* Hf2Ti2PdCu (space group Cmmm), -3.6% biaxial strain parallel to (001): CHGNet 0.3.0 (machine-learned potential) (remark: doubtful: it relaxed to a cell whose proportions differ from the given one's by over 8%) volume per atom 17.3 Å³/atom
* Nb3Au2 (space group I4/mmm): r²SCAN volume per atom 17.7 Å³/atom; vs experimental value: volume 17.34 Å³/atom (diffraction)